compound  space group  system  observed  method  remark  result
monoclinic HfTiSnSe3S3  Cm  -  -  rev-vdW-DF2  -  formation energy -1.03 eV per atom
tetragonal MnCo3  I4/mmm  -  Co0.75Mn0.25 (alloy, Fm-3m): saturation moment per atom = 0.5 μB (magnetisation)  DFT (PBEsol)  doubtful  net magnetic moment 0.01 μB per atom
CaLa2Pt2  P4/mbm  (100) surface, 11.9 Å film  -  r2SCAN meta-GGA  -  surface energy 0.99 J/m²
tetragonal EuAu2Ge2  I4/mmm  (100) face, film 6.6 angstroms in thickness  -  DFT (PBEsol)  -  net magnetic moment 1.39 μB per atom
φ-AgIn2  I4/mcm  W substituting for In, 1 in 16  -  MACE-MPA-0 (machine-learned potential)  -  substitution energy 2.99 eV
orthorhombic W3Ta3Al2  Pmm2  -  -  EAM (force field)  -  volume 17.6 Å³ per atom
hexagonal KZnP  P6_3/mmc  As-on-P substitution, site fraction 1/8  -  HSE06 hybrid DFT  -  calculated widest gap near the Fermi level 1.563 eV; calculated gap between filled and empty levels 1.563 eV
triclinic Pd8InAl2  P-1  neutral Pd vacancy (next to 3 Al, 1 In and 9 Pd), supercell size: 33 atoms  -  r2SCAN meta-GGA  -  density of states within about 0.4 eV of the Fermi level 0.367 states/eV per atom
ZrAuZn2  -  (110) slab, ~9 Å thick, outermost Zn replaced by Cd  -  HSE06 hybrid DFT  -  work function 3.97 eV
orthorhombic SrAu3Sn3  Pmmn  (001) face, film 9.5 angstroms in thickness  -  r2SCAN meta-GGA  -  mean distance to the nearest neighbour 2.880 Å; distance between the film's outermost nuclei 7.622 Å; shortest distance between two atoms 2.781 Å
orthorhombic Ac2FeN3  Immm  -  -  SCAN+rVV10  -  largest spin moment on one atom 2.538 μB
cubic Sc6Sn2N  Fm-3m  (111) face, film 10.3 angstroms in thickness  -  r2SCAN+D3(BJ)-ATM  -  surface energy 1.34 J/m²
Mo7CrN8  P3m1  F substituting for N (site 4 of 4), 4.17% F  -  HSE12s  -  density of states within about 0.4 eV of the Fermi level 0.252 states/eV per atom
monoclinic scandium tantalate  P2/m  ultrathin sheet, 2L  -  DFT (PBEsol)  -  calculated band gap 3.57 eV
tetragonal V5Te4  I4/m  -  -  r2SCAN meta-GGA  doubtful  lattice constant a 10.24 Å; lattice constant c 3.955 Å; density 6.123 g/cm³; mean distance to the nearest neighbour 2.805 Å; mean distance from V to its 9 nearest neighbours 2.854 Å
trigonal LaScPd2Ga2  P-3m1  (10-10) face, film 7.7 angstroms in thickness  -  HSE06 hybrid DFT  -  work function 3.66 eV
hexagonal Hf4ZnGaN2  P-6m2  Cd-on-Zn substitution, site fraction 1/4  -  r2SCAN meta-GGA  -  substitution energy 0.30 eV
hexagonal Zr3Ti3CoSe2  P-62m  Cl-on-Se substitution, 25% Cl substitution  -  WC  -  density of states within about 0.4 eV of the Fermi level 0.813 states/eV per atom
rhombohedral HfZr2N  R-3m  -  -  PET-OMat-S (machine-learned potential)  -  formation energy -0.90 eV per atom
TiAuZnAl  P2/m  -  -  PET-OMAD-S (machine-learned potential)  -  volume 15.3 Å³ per atom
orthorhombic Ti4W4Co4NiPt3  Immm  -  -  MACE-MPA-0 (machine-learned potential)  -  shear modulus (Hill average) 88.76 GPa; Young's modulus (Hill average) 236.2 GPa; highest zone-centre vibration of the computed cell 257.1 cm⁻¹; energy of mixing from TiWCoPt and TiWCoNi in the Pmmm structure 4.306 meV/atom; Poisson's ratio (Hill average) 0.331; longitudinal speed of sound in a polycrystal 5.136 km/s
tetragonal Ti6MoCu  I4/mmm  (100) face, film 10.7 angstroms in thickness  -  r2SCAN meta-GGA  -  mean distance to the nearest neighbour 2.633 Å; distance between the film's outermost nuclei 8.548 Å; shortest distance between two atoms 2.525 Å
rhombohedral Ag8Cu  R-3  (0001) face, film 20.8 angstroms in thickness  -  PET-MAD-S 1.6 (machine-learned potential)  -  surface energy 0.91 J/m²
Hf2Nb2VC5  R-3m  neutral V vacancy, 40-atom cell  -  HSE06 hybrid DFT  -  density of states within about 0.4 eV of the Fermi level 0.209 states/eV per atom
Ti12InSn3  Pmmm  neutral Sn vacancy (site 1 of 2), 32-atom cell  -  OFR2  -  density of states within about 0.4 eV of the Fermi level 1.547 states/eV per atom
tetragonal ZrPd5Ag2  I4/mmm  (100) face, film 6.0 angstroms in thickness  -  r2SCAN meta-GGA  -  calculated band gap 0.00 eV
orthorhombic Sr2Cu3O5  Cmmm  (100) face, film 7.8 angstroms in thickness  -  BLYP  -  density of states within about 0.2 eV of the Fermi level 0.768 states/eV per atom
tetragonal Tl2MnSiSe4  I-42m  (100) face, film 7.9 angstroms in thickness  -  HISS  not the ground state  largest spin moment on one atom 4.602 μB
rhombohedral Zr3NbO  R-3m  -  -  r2SCAN meta-GGA  -  density of states within about 0.4 eV of the Fermi level 0.738 states/eV per atom
triclinic Fe2Co3Ni3  P-1  Pt-on-Fe substitution, site fraction 1/8  -  PET-OMat-S (machine-learned potential)  -  substitution energy -0.36 eV
Ni5SnAs2  Immm  (001) surface, 16.7 Å film  -  DFT (PBEsol)  -  work function 4.98 eV
rhombohedral Co4Pd  R-3m  (11-20) face, film 6.3 angstroms in thickness  -  r2SCAN meta-GGA  -  surface energy 2.09 J/m²